First-principles data

Crystal, Space group, Functional, Shear modulus (Hill average) [GPa], Young's modulus (Hill average) [GPa], Elastic constant C11 [GPa], Elastic constant C12 [GPa], Elastic constant C44 [GPa], experimental value
cobalt metal, #225, PET-OMat-S (machine-learned potential), 97.32, 244.9, 240.7, 132.7, 144.3, "Young's modulus 199.7 GPa (β (fcc), 298 K), C11 225 GPa (298 K), C12 160 GPa (298 K), C44 92 GPa (298 K); Co (P63/mmc): shear modulus 78.5 GPa (298 K)"